crystal  symmetry  case  method  mean atomic volume [Å³ per atom]  experiment
TlKF₂  R3̄m  -  PET-MAD-S 1.6 (machine-learned potential)  20  -
Ag₃Sb  Pmmn  ε_biax = +0.75% in the (010) plane  GGA-PBEsol  19  unstrained Ag3Sb (Pmmn): volume = 19.03 Å³/atom (diffraction)
SO₃  P6₃22  -  r²SCAN  7  SO3 (Pna21): volume = 14.49 Å³/atom (diffraction)
CaV₂O₄  Fd3̄m  -  PET-OMat-S (machine-learned potential)  13  CaV2O4 (Pnma): volume = 10.54 Å³/atom (diffraction)